| Compound | Symmetry | System | Functional | Remark | Result | measured |
|---|---|---|---|---|---|---|
| CaPtW3O12 | R-3 | start: HSE06 | G0W0@HSE06 | - | smallest direct quasiparticle gap from G0W0 on top of HSE06 5.11 eV; G0W0 offset of the lowest direct gap above the band gap (HSE06 starting point) 0.11 eV | - |
| V7Mn8Si | R-3m | - | r2SCAN | - | magnetic moment 0.34 μ_B/atom | - |
| Cu3PSe2S2 | Pmn21 | (010) surface | r2SCAN+rVV10 | - | E_surf 0.46 J/m² | - |
| NiSc₂O₄ | Cmc2₁ | - | r2SCAN+U | the magnetic order is undecided | maximum on-site magnetic moment 1.69 Bohr magnetons; μ_0M_s 0.32 T; energy of the lowest non-ferromagnetic order relative to the ferromagnetic state 0.0 meV per magnetic atom | - |
| Ti₂GeWN₆ | P2₁/c | - | r2SCAN | - | E_f -0.86 eV atom⁻¹ | - |
| MgAl₂Se₄ | Pnma | - | r2SCAN+rVV10 | - | atomic volume 22.3 Å^3/atom | - |
| Ba2Sm2MnFe2ScO11 | P21 | - | r2SCAN | - | maximal altermagnetic spin-splitting energy 0.01 eV; average altermagnetic spin splitting 0.003 eV; energy of the lowest non-altermagnetic order relative to the lowest altermagnetic order 5.4 meV per magnetic atom | - |
| GaV₂O₄ | P2/c | - | r2SCAN+U+rVV10 | - | E_f -2.34 eV atom⁻¹ | - |
| 2H-tantalum disulfide | - | - | r2SCAN+rVV10 | - | E_f -1.21 eV atom⁻¹ | formation enthalpy -354 kJ/mol (powder, Kubaschewski's thermochemical tables) |
| TaIrSn | F-43m | - | r2SCAN | - | density ρ 13.75 g/cc; cohesive energy (E_coh) 6.73 eV atom⁻¹ | - |
| NiSb₂Te₅ | P3 | - | r2SCAN+rVV10 | - | density ρ 6.52 g/cc; energy above the lowest-energy combination of other phases 54 meV/atom; cohesive energy (E_coh) 3.00 eV atom⁻¹; total DOS at the Fermi energy 0.23 per eV per atom | - |
| HfSiF8 | Cccm | - | r2SCAN+rVV10 | - | computed Eg^dir 6.67 eV | - |
| YInSe₂ | R3̄m | - | HSE06 | - | computed Eg^dir 2.06 eV; computed band gap with SOC 1.15 eV | - |
| Cd3Te2Se | Imm2 | - | HSE06 | - | computed Eg^dir 1.41 eV; computed band gap with SOC 1.18 eV | - |
| Hf₃Fe₂CuSn₃ | P6̄2m | - | r2SCAN | - | maximum on-site magnetic moment 2.32 Bohr magnetons; μ_0M_s 0.00 T; absolute spin polarisation at the Fermi level 0.00 %; energy of the lowest non-ferromagnetic order relative to the ferromagnetic state -199 meV per magnetic atom | - |
| Nb₃N₂ | P3̄1m | - | r2SCAN | - | density ρ 8.22 g/cc; energy above the lowest-energy combination of other phases 76 meV/atom; cohesive energy (E_coh) 6.87 eV atom⁻¹; total DOS at the Fermi energy 0.53 per eV per atom | - |
| CuHgPCl | C2/m | - | r2SCAN+rVV10 | - | computed Eg^dir 0.66 eV | - |
| Sn₂GeAs₄ | Pc | - | r2SCAN+rVV10 | - | E_f -0.03 eV atom⁻¹ | - |
| MoMnC | P21/c | (111) surface | PBEsol | - | electron work function 3.96 eV | - |
| Mn₂N (dimanganese nitride) | I4₁/amd | - | r2SCAN | - | shear modulus 75 GPa; elastic modulus (E) 178 GPa | - |
| Cu₃Ga | I4/mmm | no spin | r2SCAN | - | atomic volume 12.1 Å^3/atom | - |
| ordered Zr₂Ta₀.₅Nb₀.₅N₃ | Pm | - | a learned potential, Reuss's bound at 300 K, on a structure that the potential relaxed and DFT didn't | - | bulk modulus in the Reuss approximation at 300 K computed with a machine-learned force field 285.4 GPa | - |
| MnCo2As | I-4 | - | r2SCAN | - | computed E_gap 0.00 eV | - |
| K₂CuP | Cmcm | - | optB86b-vdW | - | magnetic moment 0.00 μ_B/atom | - |